Q: What does r²SCAN give for BaWO₂F₄ in #8?
A: The heat of formation is -3.25 eV per atom.

Q: What does r2SCAN+rVV10 give for NaMgBi in #129?
A: The heat of formation is -0.52 eV per atom.

Q: What does r2SCAN+rVV10 give for NaPb₂Br₅ in #140?
A: The heat of formation is -1.19 eV per atom.

Task: estimate the r²SCAN result for Nb₄FeSi in #124.
Answer: heat of formation -0.26 eV per atom

Task: estimate the r²SCAN result for MgZrO₃ in #148.
Answer: heat of formation -3.36 eV per atom

Q: What does r²SCAN give for LiSr2AlSi2 in Pmc21?
A: The heat of formation is -0.45 eV per atom.

Q: What does r²SCAN give for Cs3InF6 in P21/c?
A: The heat of formation is -2.98 eV per atom.

Q: What does r²SCAN give for Sc2TaSn2B4 in P-6m2?
A: The heat of formation is -0.69 eV per atom.

Q: What does r2SCAN+rVV10 give for LiAlF4 in I-4?
A: The heat of formation is -3.52 eV per atom.

Experiment gives Ag2O (Pn-3m) a formation enthalpy of -30.6 kJ/mol (298 K).
Task: estimate the r²SCAN result for Ag2O in I41/amd.
Answer: heat of formation -0.10 eV per atom

Task: estimate the HSE06 result for Mg₂In₃Sb₄Cl in #119.
Answer: heat of formation -0.48 eV per atom

When Sb2Te3 (rhombohedral, R-3m) is measured, the formation enthalpy is -56.5 kJ/mol (298 K).
Q: What does rev-vdW-DF2 give for Sb₂Te₃ in #12?
A: The heat of formation is -0.11 eV per atom.

Q: What does r²SCAN give for Rb₃LuGe₃O₉ in #62?
A: The heat of formation is -2.20 eV per atom.

Task: estimate the r²SCAN result for MgRh₂Tl in #225.
Answer: heat of formation -0.29 eV per atom

Task: estimate the r2SCAN+rVV10 result for BiSeBr in Pmmn.
Answer: heat of formation -0.58 eV per atom

Q: What does r2SCAN+rVV10 give for Rb₂PdC₂ in #58?
A: The heat of formation is -0.01 eV per atom.

Measurements on ThPd3 (P63/mmc) find a formation enthalpy of -344 kJ/mol (give or take 0.033, by high-temperature direct synthesis calorimetry).
Q: What does r²SCAN give for ThPd₃ in #221?
A: The heat of formation is -0.91 eV per atom.

Q: What does r2SCAN+rVV10 give for KAs₄O₆(N₃) in #191?
A: The heat of formation is -1.02 eV per atom.

Q: What does PBEsol give for MgZrAu₂ in #225?
A: The heat of formation is -0.63 eV per atom.

Q: What does r²SCAN give for CsRbSeO₄ in #63?
A: The heat of formation is -1.53 eV per atom.

Task: estimate the r²SCAN result for ZrGe in #225.
Answer: heat of formation -0.86 eV per atom

Task: estimate the r2SCAN+rVV10 result for CsVO3 in Pbcm.
Answer: heat of formation -2.59 eV per atom

Task: estimate the r²SCAN result for NbMo₂N in #129.
Answer: heat of formation -0.67 eV per atom

Task: estimate the r²SCAN result for RbTiO(BO₃) in #143.
Answer: heat of formation -2.79 eV per atom